First-principles data

crystal	symmetry	system	method	remark	result	experiment
HfSn2GeO8	Immm, no. 71	-	HSE06@PBE	-	calculated largest spacing between adjacent energy levels near the Fermi level 3.218 eV; calculated gap between the highest occupied and lowest unoccupied levels 3.218 eV	-
In2Ga2AlP5	Cm, no. 8	substitutional magnesium impurity at the indium site (site 1 of 2), substitution level 1/6	LDA	-	calculated largest spacing between adjacent energy levels near the Fermi level 1.243 eV; calculated gap between the highest occupied and lowest unoccupied levels 0.000 eV	-
elpasolite Cs2NaLaCl6	Fm-3m, no. 225	-	revTPSS	-	calculated largest spacing between adjacent energy levels near the Fermi level 5.322 eV; calculated gap between the highest occupied and lowest unoccupied levels 5.322 eV	-
Be2Zn3Se2Te3	Cm	-	PBE0	-	calculated largest spacing between adjacent energy levels near the Fermi level 2.549 eV; calculated gap between the highest occupied and lowest unoccupied levels 2.549 eV	-
CdZn5O6	P3m1	neutral Zn vacancy (site 3 of 5), 48-atom cell	vdW-DF-C09	doubtful: the moment doesn't fit the electron count, so bands are partly filled on this k-mesh	calculated largest spacing between adjacent energy levels near the Fermi level 0.230 eV; calculated gap between the highest occupied and lowest unoccupied levels 0.000 eV	-
CdZn3S2Se2	P3m1, no. 156	substitutional indium impurity at the zinc site (site 1 of 3), 8.33% In substitution	LDA	-	calculated largest spacing between adjacent energy levels near the Fermi level 0.627 eV; calculated gap between the highest occupied and lowest unoccupied levels 0.000 eV	-
AgAlO2	P63/mmc, no. 194	substitutional nitrogen impurity at the oxygen site, substitution level 1/16	HSE06	-	calculated largest spacing between adjacent energy levels near the Fermi level 1.691 eV; calculated gap between the highest occupied and lowest unoccupied levels 0.578 eV; total spin moment ms of the cell 0.999 μ_B; highest spin magnetic moment among all atomic sites 0.236 μ_B	undoped AgAlO2 (Pna21): band gap 2.8 eV (powder)
NaYS2	R-3m, no. 166	substitutional cadmium impurity at the sodium site, 25% Cd substitution	PBEsol	-	calculated largest spacing between adjacent energy levels near the Fermi level 1.586 eV; calculated gap between the highest occupied and lowest unoccupied levels 0.000 eV	NaYS2 (R-3m): band gap 4.01 eV (doped, band edge in photoluminescence excitation)
NaBiTeSe	P3m1, no. 156	substitutional lead impurity at the sodium site (5-fold site), substitution level 1/8	PBEsol	-	calculated largest spacing between adjacent energy levels near the Fermi level 0.806 eV; calculated gap between the highest occupied and lowest unoccupied levels 0.000 eV	-
ordered In0.25Ga0.75S	P3m1, no. 156	substitutional zinc impurity at the indium site, substitution level 1/4	rev-vdW-DF2	-	calculated largest spacing between adjacent energy levels near the Fermi level 0.931 eV; calculated gap between the highest occupied and lowest unoccupied levels 0.000 eV	-
InGa2Al3N6	P3m1, no. 156	neutral aluminum monovacancy (site 3 of 3), 36-atom host supercell	PBEsol	doubtful: the moment doesn't fit the electron count, so bands are partly filled on this k-mesh	calculated largest spacing between adjacent energy levels near the Fermi level 0.859 eV; calculated gap between the highest occupied and lowest unoccupied levels 0.000 eV	-
ordered Ge0.125Si0.875	R3m, no. 160	-	r2SCANh	-	calculated largest spacing between adjacent energy levels near the Fermi level 1.195 eV; calculated gap between the highest occupied and lowest unoccupied levels 1.195 eV	-
InTe	P63/mmc, no. 194	ε_biaxial = -1.2%, strain plane (0001)	PBE0	-	calculated largest spacing between adjacent energy levels near the Fermi level 1.615 eV; calculated gap between the highest occupied and lowest unoccupied levels 1.615 eV	InTe (P63/mmc): band gap 1.8 eV (film, 2 layers, scanning tunnelling spectroscopy)
ordered MoSe1.5Te0.5	P3m1, no. 156	neutral tellurium antisite on the selenium site (site 3 of 3), 24-atom host supercell	PBE+D3(BJ)	-	calculated largest spacing between adjacent energy levels near the Fermi level 0.463 eV; calculated gap between the highest occupied and lowest unoccupied levels 0.463 eV	MoSe1.5Te0.5 (alloy, P63/mmc): optical gap 1.42 eV (1 layer, photoluminescence peak)
fluorite-type PbF2	-	substitutional sulfur impurity at the fluorine site, substitution level 1/16	mBJ	-	calculated largest spacing between adjacent energy levels near the Fermi level 4.473 eV; calculated gap between the highest occupied and lowest unoccupied levels 0.000 eV	undoped PbF2 (Fm-3m): band gap 5.84 eV (298 K, reflectance)
Ba2CoO4	Pnma, no. 62	neutral oxygen monovacancy (3-fold site), 28-atom host supercell	PBEsol	not the ground state	calculated largest spacing between adjacent energy levels near the Fermi level 0.334 eV; calculated gap between the highest occupied and lowest unoccupied levels 0.000 eV	-